DFT-r2SCAN gives Co4MnGe6 (space group I-42m, No. 121) a heat of formation of -0.08 eV atom⁻¹. PBEsol+D3(BJ) predicts that C18H12CuS12 (space group P-1, No. 2) (+0.75% biaxial strain parallel to (010)) has a density of states within about 0.4 eV of the Fermi energy of 0.139 states/eV per atom. MACE-MPA-0 (machine-learned potential) gives C15 CaPt2 (space group Fd-3m) (on the lattice of CaRh2) (remark: without LO-TO splitting) a highest optical phonon frequency at Γ of 225 cm^-1. DFT (LDA) predicts that Nb2LaKO6 (space group I-42m, No. 121) has a V/N of 12.4 A^3/atom. DFT-PBEsol predicts that Re3Ge (space group I4/mmm, No. 139) has a theoretical density of 18.15 g/cm³, a mean nearest-neighbor separation of 2.654 angstrom, a unit-cell parameter a of 3.753 angstrom, a c of 8.199 angstrom and an average Re-site bond length (12 nearest neighbors) of 2.738 angstrom. BLYP+U predicts that TaRbCl6 (space group C2/m, No. 12) has an orientationally averaged effective hole mass (harmonic average) of 1.794 m0. rVV10 predicts that VSn3S4Te4 (space group P3m1) has a magnetic moment per atom of 0.10 μB per atom. WC gives CdSr2H6 (space group I4/mmm, No. 139) a lowest optical-branch frequency at the BZ center (negative for an imaginary mode) of 40.08 cm^-1. PET-OMat-S (machine-learned potential) gives RuHfGe (space group Ima2, No. 46) a B_0 of 182 GPa. PET-OMat-S (machine-learned potential) gives PtCo4Mn3 (space group P-4m2, No. 115) a V/N of 11.8 A^3/atom. SevenNet-0 (machine-learned potential) predicts that Al4Pt2Ru (space group C2/m, No. 12) has a V/N of 15.8 A^3/atom. LDA+SOC predicts that bcc niobium (shear strain of +1.8% between the [110] and [001] directions) has a density of states within about 0.2 eV of the Fermi energy of 1.586 states/eV per atom and an average band velocity magnitude at E_F of 5.405 10⁵ m/s. optB88-vdW predicts that Ta2Se3 (space group P2_1/m, No. 11) (+0.5% uniaxial strain parallel to [100]) has a computed band-gap energy of 0.00 eV. DFT-r2SCAN predicts that Al6NiTi (space group C2, No. 5) has a V/N of 14.8 A^3/atom. DFT-r2SCAN gives AuMgAs (space group P6_3/mmc, No. 194) (in the unit cell of MgAuP) a density of states within about 0.2 eV of the Fermi energy of 0.174 states/eV per atom. DFT-PBEsol predicts that Mn3Co (space group P4/nmm, No. 129) (remark: doubtful) has a lowest optical-branch frequency at the BZ center (negative for an imaginary mode) of 103.2 cm^-1. r2SCAN+rVV10 predicts that silicon (Si) (space group Pm-3m, No. 221) (remark: doubtful) has an average band velocity magnitude at E_F of 13.55 10⁵ m/s. SCAN predicts that TaAsTe (space group P4/nmm, No. 129) (in the unit cell of TaAsSe) has a computed band-gap energy of 0.00 eV. DFT-HSE06 gives ZrSrP2O8 (space group P-3m1, No. 164) a theoretical density of 3.607 g/cm³, a mean nearest-neighbor separation of 1.670 angstrom, a unit-cell parameter a of 5.236 angstrom, a c of 7.150 angstrom and an average Zr-site bond length (6 nearest neighbors) of 2.060 angstrom. optB86b-vdW gives Mo4Cr2Nb3 (space group P-3m1, No. 164) (in the unit cell of Nb3W2Mo4) (remark: doubtful) a density of states within about 0.2 eV of the Fermi energy of 0.685 states/eV per atom. DFT-PBEsol gives CmO2 (space group Fm-3m, No. 225) (-1.5% biaxial strain parallel to (111)) a V/N of 12.6 A^3/atom. WC predicts that LuGa2Al2 (space group I4/mmm) (+2% biaxial strain in the (001) plane, other dimensions held) has a density of states within about 0.2 eV of the Fermi energy of 0.429 states/eV per atom. MACE-MPA-0 (machine-learned potential) gives bismuth dioxide (BiO2) (space group C2/c, No. 15) a V/N of 15.0 A^3/atom. When it is measured, the volume is 13.98 Å³/atom (diffraction). DFT-HSE06 gives LiBrI6 (space group R-3m) a computed band-gap energy of 1.86 eV.